Calculated properties

Compound & Symmetry & Case & Theory & Remark & Result & experimental value \\
\hline
ordered GeTe$_{0.8}$S$_{0.2}$ & R3m & - & DFT-HSE06 & - & theoretical direct gap E$_g$^dir 1.01 eV & - \\
AuAg & P-6m2 & - & DFT-PBEsol & - & ω$_{ln}$ 9.9 meV; λ$_{ep}$⟨(ħω)²⟩ 26 meV² & - \\
monoclinic Ti$_2$Nd$_2$O$_7$ & P2$_1$ & start: r²SCAN & GW (G0W0 from r²SCAN) & 4f levels left out & theoretical VBM–CBM gap 4.93 eV & - \\
NaLaAu2Sb2 & P-6m2 & - & r²SCAN+rVV10 & - & theoretical VBM–CBM gap 0.00 eV & - \\
TiO & P-62m & - & DFT-PBEsol & - & ratio of the largest to the smallest principal resistivity 1.00; electron-phonon resistivity at 300 K along the direction of highest conductivity 23.67 μΩ-cm; line resistivity at 8 nm linewidth and 300 K (square cross-section) 56.3 μΩ-cm; Drude relaxation time at 300 K 48.8 fs; ħω_p (PBEsol) 2.06 eV; electron-phonon resistivity at 77 K in the Ziman approximation 1.47 μΩ-cm & - \\
MgBCH & P2/c & - & DFT-r2SCAN & - & crystal density 2.09 g/cm3; formation energy ΔE$_{cp}$ relative to the most competing phases 18 meV/atom; cohesive energy per atom 4.69 eV per atom & - \\
YThSe2 & R-3m & wavelength: 633, thickness: 10 & DFT-PBEsol & - & CIE 1976 a,b chroma 15; planar-surface α$_s$ 37 %; VLT of a 10 nm film 56 %; width of the energy window where the principal components of Re ε differ in sign 0.00 eV & - \\
WCaO$_4$ & I4$_1$/a & - & DFT-r2SCAN & - & mean atomic volume 13.0 A^3/atom & volume 13.02 Å³/atom (298 K, diffraction) \\